First-principles data

Crystal; Space group; Case; Functional; Calculated band gap [eV]; experimental value
Rh3NiAl4; No. 123; -; r²SCAN; 0.00; -
Ru3CoNiAl5; No. 99; -; TM; 0.00; -
Ba2GaO3Br; No. 129; -; DD-RSH-CAM; 4.53; -
FeAl; Pm-3m; +3% shear strain between [001] and [110]; HSE; 0.00; unstrained FeAl (Pm-3m): band gap 0 eV (metallic, no gap)